| Compound | Space group | System | experimental value | Theory | Remark | Atomic volume [A^3/atom] |
|---|---|---|---|---|---|---|
| Ta5Si2C7 | R3m, no. 160 | - | - | rev-vdW-DF2 | - | 12.0 |
| CdTiO3 | Pna21, no. 33 | (010) biaxial strain, ε = -0.75% | unstrained CdTiO3 (Pna21): volume 11.03 Å³/atom (diffraction) | PBEsol | - | 10.9 |
| ZrTi2S | Cmcm, no. 63 | - | - | PBEsol | - | 15.9 |
| Ru4Co5 | I4/mmm, no. 139 | - | - | r2SCAN | - | 12.4 |
| Sr2FeMoO6 | P4/mmm, no. 123 | ordering with P4/mmm symmetry, 33% of pairs unlike | Sr2FeMoO6 (I4/mmm): volume 12.28 Å³/atom (diffraction) | MACE-MPA-0 (machine-learned potential) | - | 13.0 |
| LuB12 | Fm-3m, no. 225 | - | - | PBEsol | - | 7.8 |
| PtTa2Te6 | C2/m | - | - | rev-vdW-DF2 | - | 26.5 |
| C28H26N4S4 | P-1, no. 2 | P = 4.5 GPa | C28H26N4S4 (P-1) at ambient pressure: volume 10.55 Å³/atom (133 K, diffraction) | HSE06+D3(BJ) | doubtful: the cell isn't fully relaxed | 8.3 |
| Ga2TeS | P-6m2, no. 187 | ordering with P3m1 symmetry, 0% of pairs unlike | - | HSE06+D3 | - | 26.2 |
| SrCaNi8Sn4 | I422, no. 97 | (110) biaxial strain, ε = +0.8% | - | r2SCAN | - | 16.7 |
| TiPt2Al5 | I4/mmm | - | - | PBEsol | - | 15.0 |
| Pt3Ag5 | R-3m | - | - | LDA | - | 15.4 |